Experiment gives Fe2O3 (R-3c) a Young's modulus of 228 GPa (298 K). Experiment gives Fe2O3 (hematite, R-3c) a shear modulus of 91 GPa (298 K). We ran r²SCAN+U on Fe2O3 (space group Pna21) and found that its shear modulus is 66 GPa and its Young's modulus is 176 GPa.
We ran r2SCAN on orthorhombic Mn3B2N (space group No. 65) and found that its shear modulus is 145 GPa and its Young's modulus is 339 GPa.